LDA run on Pt4Cd [R-3m] finished: cell volume per atom = 15.4 Å3/atom
r2SCAN run on PbO [Imm2], +0.8% biaxial strain in the (001) plane finished: cell volume per atom = 20.1 Å3/atom [experiment: unstrained PbO (P4/nmm): volume 19.83 Å³/atom (295 K, diffraction)]
r2SCAN-L run on rhombohedral Mo₂Ti₃ [R3̄m], +2% biaxial strain parallel to (0001) finished: cell volume per atom = 16.7 Å3/atom
r2SCAN run on orthorhombic CaSrBa₂ [Imm2] finished: cell volume per atom = 56.1 Å3/atom
PET-OMAD-S+D3(BJ) (machine-learned potential) run on Mg2Zn3O5 [I-4m2], at 1.5 GPa finished: cell volume per atom = 11.5 Å3/atom
MACE-MPA-0 (machine-learned potential) run on MgCdS2 [I41/amd] finished: cell volume per atom = 19.5 Å3/atom
PET-OMAD-S (machine-learned potential) run on trigonal RuNb₂ [P3̄m1], at a pressure of 8 GPa finished: cell volume per atom = 15.5 Å3/atom
HSE06+D3(BJ) run on triclinic AlAgCOCl₄ [P1̄] finished: cell volume per atom = 24.1 Å3/atom
r2SCAN run on monoclinic GaInAs₂ [Cm], +1.5% biaxial strain parallel to (001) finished: cell volume per atom = 26.0 Å3/atom
rev-vdW-DF2 run on orthorhombic boron monoselenide [Fmm2] finished: cell volume per atom = 16.5 Å3/atom
HSE06 run on cubic AlPt₃ [Fm3̄m] finished: cell volume per atom = 15.0 Å3/atom
r2SCAN run on orthorhombic AuRhWV [Pmmm] finished: cell volume per atom = 14.7 Å3/atom
PET-MAD-S 1.6 (machine-learned potential) run on cubic PtHfSi [F4̄3m], +1% uniaxial deformation along [001] finished: cell volume per atom = 18.6 Å3/atom [experiment: unstrained PtHfSi (Pnma): volume 15.91 Å³/atom (diffraction)]
PBEsol run on InAl3P3As [Pmm2], -0.75% biaxial strain in the (001) plane finished: cell volume per atom = 22.0 Å3/atom
OFR2 run on tetragonal NiSc₂Mg₂ [I4/mmm], -2% biaxial strain parallel to (001) finished: cell volume per atom = 19.5 Å3/atom
PET-OMat-S (machine-learned potential) run on trigonal Zn₂Cd₂S₃Se [P3m1] finished: cell volume per atom = 23.9 Å3/atom